Computed values

According to PBEsol+D3(BJ), Cs₂O₅P₂S (space group Imm2) (remark: doubtful) has a hole effective mass (harmonic mean over directions) of 1.618 m_0.
At the PET-OMat-S (machine-learned potential) level, Ge₂La₂TaZr (space group Immm) (remark: without LO-TO splitting) shows a highest phonon wavenumber at q = 0 (without LO–TO splitting) of 194 cm-1.
According to DFT (r2SCAN), NbNiSi (space group P-62m) has a basal-plane ρe-ph at room temperature of 190.2 micro-ohm cm, a phonon-limited electrical resistivity ρc at room temperature of 70.64 micro-ohm cm, an electron-phonon coupling strength λ of 0.652 and an electron mean free path at room temperature of 2.261 nm.
At the LDA+U level, F₂O₂Pd (space group P1̄) shows a hole effective mass (harmonic mean over directions) of 3.256 m_0.
At the MACE-MPA-0 (machine-learned potential) level, Hf₂Lu₂O₅Se₂ (space group I4/mmm) (remark: without LO-TO splitting) shows a highest phonon wavenumber at q = 0 (without LO–TO splitting) of 819 cm-1.
According to DFT (r2SCAN), orthorhombic PtSi (space group Pnma) (+6.75% shear strain between [010] and [100]) (remark: without LO-TO splitting) has a highest phonon wavenumber at q = 0 (without LO–TO splitting) of 418 cm-1.
At the vdW-DF-cx level, Ag4Cl3Br (space group Pm-3m) shows an E_f of -0.62 eV/atom.
At the DFT (r2SCAN) level, Au₈TaW (space group Cmmm) shows a cell volume per atom of 17.2 Å^3/atom.
According to hybrid DFT (HSE06), NSc₃ (space group R3̄c) has a density of states within about 0.2 eV of the Fermi energy of 0.699 states/eV per atom.
At the DFT (r2SCAN) level, Ti6ReMoNi4 (space group I4/mmm) shows a density of states within about 0.4 eV of the Fermi energy of 0.973 states/eV per atom and a highest Γ-point phonon frequency of the simulation cell of 308.0 cm-1.
At the r2SCAN+SOC level, Hf3Si4C7 (space group R3m) (remark: doubtful: it includes the strain energy of another functional's geometry) shows an E_f of -0.20 eV/atom.
According to DFT-PBEsol, CaCdO2 (space group P3121) has an E_f of -1.92 eV/atom.
According to hybrid DFT (HSE06), K₂P₂Pt (space group Cmcm) (remark: without LO-TO splitting) has a highest phonon wavenumber at q = 0 (without LO–TO splitting) of 518 cm-1.
At the PET-OMat-S (machine-learned potential) level, W2Ru3Ir3 (space group P-6m2) shows an arithmetic mean of the Voigt and Reuss shear moduli of 178.9 GPa, a Young's modulus (Voigt–Reuss–Hill average) of 450.9 GPa, an elastic tensor component C11 of 552.7 GPa, an elastic tensor component C12 of 189.1 GPa, an elastic tensor component C13 of 180.7 GPa and an elastic tensor component C33 of 616.2 GPa.
According to DFT (r2SCAN), CoMn₂Zn (space group P4mm) (under biaxial strain of -1.5% in the (100) plane) has a c-axis lattice parameter of 5.929 Å, a density of 7.321 g/cm^3, an avg. NN distance rNN of 2.521 Å, a minimum first-shell distance around Co of 2.457 Å, a maximum distance from Co to its first-shell neighbors of 3.042 Å and a relative change in the (100) interplanar spacing of 1.698 %.
At the DFT (r2SCAN) level, AlInSc₄ (space group P6̄m2) ([0001], [11̄00] shear strain component = +1.5%) shows a lowest optical phonon frequency at Γ (imaginary shown as negative) of 80.71 cm-1.
At the TM level, Pt₄S₂Se₅Te (space group P3m1) (under biaxial strain of +0.5% in the (0001) plane) shows a density of states within about 0.4 eV of the Fermi energy of 0.272 states/eV per atom.
According to hybrid DFT (HSE06), Zr6AgIn (space group Pm-3) has a density of states within about 0.4 eV of the Fermi energy of 0.741 states/eV per atom, an arithmetic mean of the Voigt and Reuss shear moduli of 57.21 GPa, a Young's modulus (Voigt–Reuss–Hill average) of 144.1 GPa, an elastic tensor component C11 of 201.4 GPa, an elastic tensor component C12 of 49.31 GPa and an elastic tensor component C44 of 47.22 GPa.
At the DFT-PBEsol level, CoHf₄P (space group I422) shows a lowest optical phonon frequency at Γ (imaginary shown as negative) of 26.47 cm-1.
According to LC-ωPBE+SOC, Br₆CaLi₂Pb (space group R3) has a K0 of 22 GPa.
At the DFT (r2SCAN) level, Zr2Si (space group I4/mcm) shows an a of 6.632 Å, a c-axis lattice parameter of 5.292 Å, a density of 6.008 g/cm^3 and an avg. NN distance rNN of 2.768 Å. Experiment gives Zr2Si (I4/mcm) a = 6.609 Å (tetragonal) and a density of 5.99 g/cm³ (tetragonal, theoretical density).
At the DFT-PBEsol level, CuNi₂Pt₂Ru₃ (space group Fmmm) shows a density of states within about 0.2 eV of the Fermi energy of 1.534 states/eV per atom.
According to r2SCANh, BiBrCl₅HgRb (space group P1) has a calculated energy gap of 3.93 eV.
At the WC level, AgBr₆Fr₂Mo (space group Fm3̄m) shows a net spin moment of 0.30 μB/atom.
At the DFT-PBEsol level, Si3As4 (space group Fd-3m) shows an E_f of 0.12 eV/atom.
At the DFT-PBEsol level, PtSb₂Zr₆ (space group P6̄2m) ((112̄0) biaxial strain, ε∥ = +3.6%, ε⊥ = 0) (remark: without LO-TO splitting) shows a highest phonon wavenumber at q = 0 (without LO–TO splitting) of 204 cm-1.
At the hybrid DFT (HSE06) level, AsB₃InSb₃ (space group P3m1) shows an E_f of 0.28 eV/atom.
At the LDA (VWN) level, InO (indium monoxide) (space group I4/mmm) (under biaxial strain of +2% in the (001) plane) (remark: doubtful: the gap is so narrow that the bands may be crossed or inverted) shows a calculated energy gap of 0.11 eV.
At the r2SCAN+rVV10 level, Mo₂S₂SeTe (space group Cm) (under biaxial strain of +1% in the (100) plane) shows a calculated energy gap of 0.66 eV.
According to HISS, MoO₃ (molybdenum trioxide) (space group Cc) (remark: without LO-TO splitting) has a highest phonon wavenumber at q = 0 (without LO–TO splitting) of 1117 cm-1. Measurements on MoO3 (orthorhombic alpha, Pnma) find a highest zone-centre phonon of 996 cm⁻¹ (300 K, micro-Raman).
According to AM05+U, ZnSiO₃ (zinc metasilicate) (space group Amm2) has a calculated energy gap of 3.53 eV.
At the PET-OMAD-S (machine-learned potential) level, CaS₃ (calcium trisulfide) (space group Aea2) (under biaxial strain of -0.75% in the (001) plane) shows a cell volume per atom of 21.1 Å^3/atom.